DFT-LDA predicts that V$_{B}^{0}$ in trigonal AlBNP in P3m1 (36-atom supercell) has a calculated largest eigenvalue gap in the neighborhood of the Fermi level of 0.300 eV and a calculated E$_{LUMO}$ − E$_{HOMO}$ of 0.000 eV. r²SCAN+rVV10 gives Ni substituting for In in ZnInAlO4 in Imma (1 in 4) a net spin magnetic moment per cell of 1 Bohr magnetons and a maximum spin magnetic moment on a single atom of 0.839 Bohr magnetons. r²SCAN predicts that monoclinic Nb$_{4}$Ta$_{2}$C$_{3}$ in C2/m has a density of electronic states g(E) within roughly 0.2 eV on either side of the Fermi level of 0.262 states/eV per atom. GGA-PBE gives the (010) surface of SiO2 in Cc (13.2 Å film) a calculated smallest direct gap of 1.546 eV. When bulk SiO2 (P42/mnm) is measured, the optical gap is 8.75 eV (single crystal, 290 K, optical absorption threshold). PET-OMat-S (machine-learned potential) predicts that B$_{i}^{0}$ in C49 TiSi$_{2}$ in Cmcm (Si-rich limit, 30-atom supercell) has an E$_{f}$ of 2.02 eV. r²SCAN gives the hexagonal NbGe$_{2}$ (0001) surface in P6$_{2}$22 (6.8-Å-thick slab) a WF of 4.31 eV. GGA-PBEsol predicts that C$_{As}$ (site 5 of 5) in monoclinic ordered Ga$_{0.6}$Al$_{0.4}$As in Cm (sublattice concentration 1/15) has a ΔE$_{sub}$ of 2.15 eV. GGA-PBE predicts that orthorhombic ordered Sn$_{0.5}$Si$_{0.125}$Ge$_{0.375}$O$_{2}$ in Imm2 has a crystal density of 6.159 g/cm^3, an average nearest-neighbor distance of 1.921 angstrom, a cell parameter a of 6.581 angstrom, a cell parameter along the b axis of 6.589 angstrom, a c lattice constant of 12.15 angstrom and a mean nearest-neighbour (NN) distance of germanium for a coordination number of 6 of 1.951 angstrom. GGA-PBEsol predicts that the (010) surface of PtNiGeSi in Pmc21 (5.9 Å film) has a density of electronic states g(E) within roughly 0.2 eV on either side of the Fermi level of 0.489 states/eV per atom. r²SCAN+D3(BJ) predicts that a sheet of CdCl2 in R-3m (5 layers) has a cleavage energy of 0.21 J/m2. PET-OMat-S (machine-learned potential) predicts that a sheet of Sb2Se3 in Pnma (1 layer) (remark: doubtful: it includes the strain energy of another functional's geometry) has a formation energy of -0.23 eV per atom. SevenNet-0 (machine-learned potential) gives Sn$_{In}$ in cubic Hf$_{3}$InN$_{4}$ in Pm-3m (sublattice concentration 1/4) a ΔE$_{sub}$ of 0.80 eV.